[vdW-DF-cx] Ge3Si3C2 [P3m1], Al substituting for Ge (next to 1 Ge and 3 Si), 1 in 12: electronic density of states near the Fermi level (within about 0.4 eV) = 0.155 states/eV per atom
[HSE06] HfGeTe4 [Cmc21, #36], neutral Te vacancy (V_Te) (site 2 of 4), 36-atom host supercell (remark: doubtful: the step to a band edge, which was taken from another method's bands, may not hold here): computed largest E_g near the Fermi energy = 1.009 eV, computed energy of the lowest unoccupied state relative to the highest occupied state = 1.009 eV [lab value: undoped HfGeTe4 (Cmc21): band gap = 0.6 eV (UV-vis-NIR absorption)]
[LDA] intermetallic PdPb2 [I4/mcm, #140], (101) surface plane, film 4.5 angstroms in thickness (remark: doubtful): electronic density of states near the Fermi level (within about 0.2 eV) = 0.481 states/eV per atom
[PBEsol] BaYCu2O5 (barium yttrium copper oxide) [P4/mmm, #123], Co on the Cu site (Co_Cu), site fraction 1/8: electronic density of states near the Fermi level (within about 0.4 eV) = 0.451 states/eV per atom, maximum site-projected spin moment = 1.194 μB
[PET-OMat-S (machine-learned potential)] PtNiGe2 (platinum nickel germanide) [Pmn21, #31], (100) surface plane, film 3.6 angstroms in thickness: γ_surf = 0.81 J/m2
[HSE06@PBE] W2Mo3S3Se7 [Cm]: computed largest E_g near the Fermi energy = 1.362 eV, computed energy of the lowest unoccupied state relative to the highest occupied state = 1.362 eV
[PBE] 3C-silicon carbide, neutral interstitial H atom (H_i), 54-site supercell, μ_C at the C-rich limit: formation enthalpy = 2.59 eV
[SevenNet-0 (machine-learned potential)] HfZr3Ti2N6 [Cm], neutral Ti-on-Zr antisite (site 1 of 3), 36-atom cell, from the pure elements: formation enthalpy = -0.05 eV
[EAM (force field)] PdFe [R-3m], (11-20) surface, 8.1 Å film: γ_surf = 1.81 J/m2
[vdW-DF] romarchite (tin monoxide), freestanding sheet, 2 layers thick: electron affinity = 2.65 eV [lab value: SnO (P4/nmm): electron affinity = 3.8 eV (printed film about 4 nm thick, UPS)]
[PBE] fcc ruthenium, (110) surface plane, film 9.3 angstroms in thickness: electronic density of states near the Fermi level (within about 0.2 eV) = 1.336 states/eV per atom
[LDA] triiron aluminide [Fm-3m, #225]: net magnetic moment μ = 1.43 μB/atom [lab value: saturation moment per atom = 1.3 μB]
[PBEsol] iridarsenite (iridium diarsenide), (001) surface plane, film 11.4 angstroms in thickness: γ_surf = 1.37 J/m2
[r2SCAN] wurtzite magnesium oxide, neutral Mg vacancy (V_Mg), 36-atom host supercell: computed largest E_g near the Fermi energy = 3.740 eV, computed energy of the lowest unoccupied state relative to the highest occupied state = 0.000 eV [lab value: undoped MgO (Fm-3m): band gap = 7.83 eV]
[r2SCAN] SnSi (tin silicide) [Imm2, #44]: average nearest-neighbor distance around Sn (CN = 4) = 2.670 angstrom
[PBEsol] HfSnS3Se [P3m1, #156], Br on the S site (Br_S) (site 2 of 3), site fraction 1/12 (remark: doubtful: it includes the strain energy of another functional's geometry): ΔE_sub = 0.14 eV
[PBE] Ge3Si7 [R3m, #160], neutral Ge vacancy (V_Ge) (site 3 of 3), 30-atom host supercell: average outward movement of the atoms coordinating the defect site = -0.350 angstrom, maximum host-atom displacement = 0.608 angstrom
[rev-vdW-DF2] γ-gallium selenide [R3m, #160], freestanding sheet, 1-layer slab: directionally averaged hole effective mass (harmonic mean) = 2.825 m0
[SevenNet-0+D3(BJ) (machine-learned potential)] W2Mo2S7Se [P3m1, #156]: enthalpy of formation = -0.99 eV atom⁻¹
[PBEsol] Bi3SbSeTe5 [Cm, #8], (010) surface plane, film 6.5 angstroms in thickness: electron affinity = 4.15 eV
[PBEsol] L10 NiPt [P4/mmm], (110) surface, 5.7 Å film: γ_surf = 2.46 J/m2
[PBE] C40 tantalum disilicide [P6422, #181], (0001) surface plane, film 4.4 angstroms in thickness: WF = 4.36 eV [lab value: TaSi2 (P6222): work function = 4.71 eV (298 K)]
[PBEsol] TaNbWSi6 (tantalum niobium tungsten silicide) [P2, #3], In on the Si site (In_Si) (next to 1 Nb, 9 Si, 1 Ta and 3 W), site fraction 1/24: electronic density of states near the Fermi level (within about 0.4 eV) = 0.309 states/eV per atom
[HSE06] InAlPAs [R3m]: computed lowest direct bandgap = 2.240 eV